Simulation summary

With PET-OMAD-S (machine-learned potential), we obtain for cubic perovskite lanthanum aluminium oxide (+0.75% biaxial strain in the (001) plane) a volume of 11 Å³/atom. In the lab, unstrained LaAlO3 (Pm-3m) shows a volume of 11.11 Å³/atom (diffraction).
With GGA-PBEsol, we obtain for RuPdSi4 (P4/mmm) a calculated band gap of 0.0 eV.
With GGA-PBEsol, we obtain for Sc3AlGaN5 (Cm) a volume of 10 Å³/atom.
Calculations on ZrWMo₂N₄ (P3̄m1) (-1.5% biaxial strain in the (11-20) plane) with WC (remark: doubtful: the k-mesh, or the interpolation on it, may be too coarse) yield a density of states within about 0.2 eV of the Fermi level of 0.393 states/eV per atom.